Simulation summary

IrHf2NbO8 (Cmm2)
functional: DFT-HSE06
calculated band gap: 1.8 eV

HfSiO4 (Imm2), on the lattice of GeSiO4
functional: HSEsol
calculated band gap: 6.0 eV
experiment: unstrained HfSiO4 (amorphous): band gap = 6.0 eV

KNaS (Pnma, orthorhombic)
functional: HSE06@PBE
calculated band gap: 3.7 eV

MgIn2GeO6 (R3)
functional: PBE+D3
calculated band gap: 1.8 eV

MgCu2-type CaAl2
functional: rSCAN
calculated band gap: 0.0 eV

CuAlTi2O6 (R3, rhombohedral)
functional: HSEsol
calculated band gap: 2.2 eV

Na3OCl (Pm-3m)
functional: DFT-HSE06
calculated band gap: 3.8 eV

vysotskite (palladium sulfide) (P42/m, tetragonal)
functional: LAK
calculated band gap: 0.3 eV
experiment: band gap = 1.6 eV

alpha-germanium monosulfide, +2% uniaxial deformation along [010], cell otherwise fixed
functional: HSE06@PBE
calculated band gap: 1.8 eV
experiment: unstrained GeS (Pnma): band gap = 1.8 eV (300 K)

KBiHf2O6 (I-42m)
functional: DFT-PBEsol
calculated band gap: 2.3 eV

TiSi2O6 (C222, orthorhombic), pressurized to 3 GPa
functional: DFT-HSE06
calculated band gap: 6.1 eV

molybdenum disulphide, two-dimensional (2D) nanosheet, +0.8% in-plane uniaxial strain perpendicular to the shortest lattice vector
functional: PW91
calculated band gap: 1.6 eV

wurtzite indium phosphide (P63mc, hexagonal)
functional: WC
calculated band gap: 0.4 eV
experiment: InP (P63mc): band gap = 1.42 eV (nanostructure, 300 K, photoluminescence)

sodium indium tungstate (P2/c, monoclinic), P2/c-type order, 100% pairs of dissimilar atoms
functional: PBEsol0
calculated band gap: 5.3 eV

Cs2AgYCl6 (Fm-3m, cubic)
functional: vdW-DF2
calculated band gap: 4.1 eV

LuAP (P63/mmc, hexagonal), biaxially strained by -1.5% in the (10-10) plane
functional: HSE06@PBE
calculated band gap: 5.6 eV

Li2CdGeO4 (C2/m, monoclinic)
functional: DFT-PBEsol
calculated band gap: 2.0 eV

ordered K0.5Rb0.5AlGeO4 (P3, trigonal), biaxially strained by +3% in the (0001) plane
functional: DFT-PBE
calculated band gap: 3.4 eV

CO2 (P3221), at 5 GPa
functional: DFT-PBEsol
calculated band gap: 6.2 eV

germanium selenide (P63/mmc, hexagonal)
functional: DFT-HSE06
calculated band gap: 0.0 eV
experiment: GeSe (orthorhombic): band gap = 1.2 eV (approximate value)

ordered NbAs0.25P0.75 (C2, monoclinic), biaxially strained by +0.75% in the (010) plane
functional: DFT-r2SCAN
calculated band gap: 0.0 eV

GeSiN2O (Cc, monoclinic)
functional: DFT-PBEsol
calculated band gap: 3.7 eV

KLiBi2O6 (R32)
functional: HSE06@PBE
calculated band gap: 0.9 eV

yttrium tantalate (Cmmm, orthorhombic), using the ScTaO4 cell parameters
functional: WC
calculated band gap: 2.9 eV
experiment: YTaO4 (P2/c): optical gap = 5.1 eV (at an unstated temperature, from absorption and luminescence, on a powder)